ordered AlP0.75As0.25 (R3m, #160), -1% (0001) biaxial strain by PET-OMat-S (machine-learned potential) -> volume 21.2 Å³/atom
ordered Cd0.25Hg0.25Zn0.5Se (P-42m, #111) by LDA -> volume 24.7 Å³/atom
BeHg3SeTe3 (R3m) by PBEsol -> volume 29.9 Å³/atom
TiNb3Ru (R3m, #160) by PET-OMat-S (machine-learned potential) -> volume 17.0 Å³/atom
Au3SnBi2 (I4/mmm) by optB88-vdW -> volume 26.4 Å³/atom
Sr3STe2 (I4/mmm, #139) by HSE06 -> volume 34.3 Å³/atom
TaNbMo2 (C2/m) by AM05 -> volume 16.3 Å³/atom
RuGa2 (Fddd, #70), pressurized to 4.5 GPa by MS2 -> volume 13.5 Å³/atom
B2AlInPAs3 (Cm, #8) by M06-SX -> volume 18.4 Å³/atom
MgCd2BeSSe3 (Pm, #6) by r2SCAN -> volume 24.2 Å³/atom
PbCdSnS3 (P3m1), +0.75% biaxial strain in the (0001) plane by r2SCAN -> volume 23.9 Å³/atom
FeB-type titanium monosilicide (Pnma, #62), -0.5% (001) biaxial strain by SevenNet-l3i5 (machine-learned potential) -> volume 14.8 Å³/atom
Mn4GaAl (Cmmm), -2.4% biaxial strain in the (001) plane by PBEsol -> volume 10.9 Å³/atom
ZrSi2 (P21/m) by BEEF-vdW -> volume 16.7 Å³/atom; vs experiment: ZrSi2 (Cmcm): volume 16.71 Å³/atom (diffraction)
BaGaH5 (F-43m) by PET-OMAD-S+D3(BJ) (machine-learned potential) -> volume 10.9 Å³/atom
CuSi2P3 (Imm2, #44), -2% (100) biaxial strain by mBEEF -> volume 17.2 Å³/atom
tungsten diphosphide (C2/m, #12), +1.5% strain applied along the [100] axis by HSE06 -> volume 14.6 Å³/atom; vs experiment: unstrained WP2 (C2/m): volume 14.60 Å³/atom (diffraction)
Fe2P-type Pd2Ge by PBEsol -> volume 14.7 Å³/atom
Pb3MgSe4 (P4/mmm, #123) by r2SCAN+SOC -> volume 27.5 Å³/atom
NiC2N2Se2 (C2/m) by LDA+U -> volume 16.3 Å³/atom
K3AgO2 (Ibam) by HSE06 -> volume 20.8 Å³/atom; vs experiment: K3AgO2 (P212121): volume 21.24 Å³/atom (diffraction)
rock-salt ScS (Fm-3m), +1.2% uniaxial strain along [110] by PET-OMat-S (machine-learned potential) -> volume 17.8 Å³/atom; vs experiment: unstrained ScS (Fm-3m): volume 17.23 Å³/atom (diffraction)
α-CdSO4 (Pmn21) by LDA -> volume 11.6 Å³/atom; vs experiment: volume 12.12 Å³/atom (diffraction)
ordered Zr0.5Ti0.5PdSi2 (P4mm, #99) by HSE06 -> volume 15.3 Å³/atom